Calculated properties

BaAs2O6 (No. 15) by vdW-DF-C09 → calculated maximum gap around the Fermi energy 3.153 eV, calculated HOMO-LUMO gap 3.153 eV
RbBS3 (No. 14), cesium replacing rubidium, 1 in every 8 substituted by r2SCANh → calculated maximum gap around the Fermi energy 3.435 eV, calculated HOMO-LUMO gap 3.435 eV
SrNiTeO6 (P312) by HSE06 hybrid DFT → calculated maximum gap around the Fermi energy 3.223 eV, calculated HOMO-LUMO gap 3.223 eV
Ba6SSe5 (No. 12), antimony replacing selenium (site 2 of 3), 1 in every 20 substituted by r2SCAN meta-GGA → calculated maximum gap around the Fermi energy 1.174 eV, calculated HOMO-LUMO gap 0.495 eV
PbSnSTe (No. 1), selenium replacing tellurium (next to 2 Pb and 4 Sn), 1 in every 8 substituted by LMBJ → calculated maximum gap around the Fermi energy 0.472 eV, calculated HOMO-LUMO gap 0.472 eV
BiGaO3 (No. 54) by DD-PBE0 → calculated maximum gap around the Fermi energy 3.606 eV, calculated HOMO-LUMO gap 3.606 eV
hexagonal LiO (P63/mmc), As substituting for O, 2.78% As by mBEEF (remark: doubtful) → calculated maximum gap around the Fermi energy 1.158 eV; vs experiment: undoped LiO (P63/mmc): optical gap = 3.0 eV (powder, 295 K, UV/Vis diffuse reflectance)
Ba2CuTeO6 (No. 12) by N12 → calculated maximum gap around the Fermi energy 0.984 eV, calculated HOMO-LUMO gap 0.141 eV
ordered InSe0.75S0.25 (No. 156) by HSE06 hybrid DFT → calculated maximum gap around the Fermi energy 1.265 eV, calculated HOMO-LUMO gap 1.265 eV
perovskite YGaO3, cadmium replacing gallium, 1 in every 8 substituted by r2SCAN+rVV10 → calculated maximum gap around the Fermi energy 4.008 eV, calculated HOMO-LUMO gap 0.051 eV
HfTiSi2O8 (No. 6) by r2SCAN meta-GGA → calculated maximum gap around the Fermi energy 2.276 eV, calculated HOMO-LUMO gap 2.276 eV
LaAsO4 (I41/a), P substituting for As, 1 in 10 by GGA-PBEsol → calculated maximum gap around the Fermi energy 4.083 eV, calculated HOMO-LUMO gap 4.083 eV
CsAuI4O12 (C2), N substituting for O (site 3 of 6), 4.17% N by HSE06 hybrid DFT → calculated maximum gap around the Fermi energy 2.991 eV, calculated HOMO-LUMO gap 2.991 eV, total spin moment m_s of the cell 1 μ_B, largest on-site spin moment 0.738 μ_B; vs experiment: undoped CsAuI4O12 (C2): band gap = 2.6 eV
Pb8SSe6Te (No. 65) by DD-r2SCANH → calculated maximum gap around the Fermi energy 0.827 eV, calculated HOMO-LUMO gap 0.827 eV
VNbO4 (C2/c), neutral O vacancy (3-fold site), 24-atom cell by HISS → calculated maximum gap around the Fermi energy 2.156 eV, calculated HOMO-LUMO gap 2.156 eV, total spin moment m_s of the cell 8 μ_B, largest on-site spin moment 2.129 μ_B
SrCu2O2 (No. 141) by PBE0 → calculated maximum gap around the Fermi energy 3.932 eV, calculated HOMO-LUMO gap 3.932 eV; vs experiment: band gap = 3.3 eV (298 K)